When Ba4BiSbO8 [Cmmm] is calculated with r²SCAN+D3(BJ), the electron effective mass is 0.51 mₑ.
We ran SevenNet-l3i5 (machine-learned potential) on KCuCl2 [R-3m, #166] (-1% biaxial strain parallel to (0001)) and found that its mean atomic volume is 38.1 Å³ per atom.
We ran PET-MAD-S 1.6 (machine-learned potential) on In7As2Bi5 [R3m, #160] (remark: without LO-TO splitting) and found that its highest-frequency Γ mode without LO–TO splitting is 205 1/cm.
When Mg3ZnO4 [P-6m2] (+3% uniaxial strain along [11-20]) is calculated with r²SCANh, the calculated smallest direct gap is 4.142 eV.
We ran r²SCAN on ScNi2Al [P4/mmm, #123] and found that its mean atomic volume is 13.6 Å³ per atom.
We ran r²SCAN on Pd5Al3 [Cmmm, #65] and found that its formation energy per atom is -0.84 eV atom⁻¹.
We ran r²SCAN+SOC on Mg2ZrCu4Ge [P4/mmm, #123] and found that its formation energy per atom is -0.03 eV atom⁻¹.
When ScLaPt2Al2 [P-3m1, #164] is calculated with PBEsol, the average DOS within approximately ±0.2 eV of the Fermi level is 0.686 states/eV per atom, the G_Hill is 22.49 GPa, the Hill-averaged Young's modulus is 62.93 GPa, the second-order elastic constant C11 is 195.4 GPa, the second-order elastic constant C12 is 107.0 GPa and the second-order elastic constant C13 is 69.94 GPa.
When Ag2Zn2In2Se3S3 [P1, #1] is calculated with MS2 (remark: doubtful: it includes the strain energy of another functional's geometry), the formation energy per atom is -0.48 eV atom⁻¹.
In experiments on Cu2ZnSnSe4 (I-42m), the volume is 22.93 Å³/atom (diffraction). We ran mBEEF on kesterite CZTSe and found that its mean atomic volume is 23.4 Å³ per atom.
We ran HSE06 on TiPd4 [I4/m, #87] and found that its mean atomic volume is 14.9 Å³ per atom.
We ran PBEsol on V4LiCuC2 [P-6m2, #187] and found that its second-order elastic constant C44 is 9.78 GPa and its Poisson's ratio (Hill) is 0.357.
We ran LDA on Na2SrI4 [C2/m, #12] and found that its electron effective mass is 0.56 mₑ.
When Ti3Mo3Ge2Si [P-62m, #189] is calculated with LAK, the average DOS within approximately ±0.2 eV of the Fermi level is 0.760 states/eV per atom.
When SnPb3Cl8 [Cm] is calculated with PBEsol, the electron effective mass is 0.60 mₑ.
When Ga4Sn [C2/m, #12] is calculated with PET-OMat-S (machine-learned potential) (remark: doubtful: it relaxed to a cell whose proportions differ from the given one's by over 8%), the formation energy per atom is 0.05 eV atom⁻¹.